tetragonal HfZrSiGeO8 in No. 119, -1.5% strain applied along the [110] axis by PET-OMat-S (machine-learned potential) → volume 11.5 Å³ per atom
orthorhombic TiFeH2 in No. 51 by DFT-PBE → volume 7.8 Å³ per atom; vs experiment: TiFeH2 (P2/m): volume = 7.78 Å³/atom (diffraction)
L12 Ni3Pd in No. 221, spin-paired calculation by DFT-PBEsol → volume 11.5 Å³ per atom
Sn2Ge3Se3Te2 in R3m by DFT-PBE → volume 27.7 Å³ per atom
tetragonal Ni2AuSn in No. 123 by DFT (r2SCAN) → volume 14.4 Å³ per atom
monoclinic Cd3Hg3SeTe5 in No. 8, +1% strain applied along the [100] axis by PET-MAD-S 1.6+D3(BJ) (machine-learned potential) → volume 33.8 Å³ per atom
monoclinic LiCoF4 in No. 14, -1% strain applied along the [100] axis by DFT (r2SCAN) (remark: not the ground state) → volume 10.6 Å³ per atom; vs experiment: unstrained LiCoF4 (P21/c): volume = 10.61 Å³/atom (diffraction)
Al8Te2Se3S3 in P3m1 by PET-OMat-S+D3(BJ) (machine-learned potential) → volume 24.5 Å³ per atom
orthorhombic MnFePtNi in No. 47, +2% (100) biaxial strain by MACE-MPA-0 (machine-learned potential) (remark: not the ground state) → volume 13.4 Å³ per atom
AlB2-type calcium disilicide by DFT-PBEsol → volume 19.8 Å³ per atom; vs experiment: CaSi2 (P-3m1): volume = 22.25 Å³/atom (diffraction)
trigonal lanthanum lutetium oxide in No. 156 by DFT-PBE → volume 14.9 Å³ per atom
Mg3AsBi in Cmme, at 4 GPa by DFT-PBE → volume 24.5 Å³ per atom
cubic perovskite lead metagermanate, +2% strain applied along the [001] axis by DFT-PBEsol → volume 11.4 Å³ per atom; vs experiment: unstrained PbGeO3 (R-3): volume = 17.08 Å³/atom (293 K, diffraction)
orthorhombic ZrNiGe2 in No. 31, +1% (001) biaxial strain by DFT-PBE → volume 16.8 Å³ per atom
Al2Se3 in R3, +0.75% biaxial strain in the (0001) plane by DFT-PBEsol → volume 24.6 Å³ per atom; vs experiment: unstrained Al2Se3 (Cc): volume = 24.63 Å³/atom (diffraction)
trigonal In4B2NSb5 in No. 156 by MACE-MPA-0 (machine-learned potential) → volume 24.4 Å³ per atom
tetragonal KAlHf2O6 in No. 123 by MACE-MPA-0 (machine-learned potential) → volume 13.8 Å³ per atom
LaNbO4 in Cmmm by SevenNet-0 (machine-learned potential) → volume 15.3 Å³ per atom; vs experiment: LaNbO4 (C2/c): volume = 13.85 Å³/atom (diffraction)
trigonal CaMn2Sb2 in No. 164 by DFT-PBEsol → volume 24.1 Å³ per atom
tetragonal Ba3In2O6 in No. 139, +1.2% strain applied along the [001] axis by DFT-PBEsol → volume 17.2 Å³ per atom; vs experiment: unstrained Ba3In2O6 (I4/mmm): volume = 17.33 Å³/atom (diffraction)
K4Ag2AsBi in Amm2, +1.5% biaxial strain in the (001) plane by PET-MAD-S 1.6+D3(BJ) (machine-learned potential) → volume 32.2 Å³ per atom
rhombohedral W2Fe4ZnSn in No. 166, spin-paired calculation by DFT-PBE → volume 13.3 Å³ per atom
orthorhombic Pt3Zn3Sb2 in No. 25, under 8 GPa pressure by PET-OMAD-S (machine-learned potential) → volume 15.9 Å³ per atom
monoclinic Sc5Al2N7 in No. 12 by PET-OMAD-S (machine-learned potential) → volume 10.4 Å³ per atom
trigonal In3GaN4 in No. 156, +1.6% strain applied along the [0001] axis by GFN1-xTB (tight binding) → volume 16.2 Å³ per atom
tetragonal GdMn2AlAs in No. 107 by DFT-PBEsol → volume 16.4 Å³ per atom
rutile germanium dioxide, +2% (100) biaxial strain by DFT (r2SCAN) → volume 9.5 Å³ per atom; vs experiment: unstrained GeO2 (P42/mnm): volume = 9.20 Å³/atom (diffraction)
tetragonal MgZnO2 in No. 123 by SevenNet-l3i5 (machine-learned potential) → volume 9.9 Å³ per atom
monoclinic Mo4S7Se in No. 8, +1% strain applied along the [010] axis by GFN1-xTB (tight binding) (remark: doubtful: it relaxed to a cell whose proportions differ from the given one's by over 8%) → volume 18.3 Å³ per atom
monoclinic Mg2Cd2ZnHgTe6 in No. 5, -0.5% (100) biaxial strain by DFT (r2SCAN) → volume 33.5 Å³ per atom
tetragonal Zr2PbSiO8 in No. 119, +1.6% strain applied along the [001] axis by PET-MAD-S 1.6 (machine-learned potential) → volume 12.6 Å³ per atom
CuAu-I AlGaAs2, -1.5% (110) biaxial strain by DFT (r2SCAN) → volume 22.4 Å³ per atom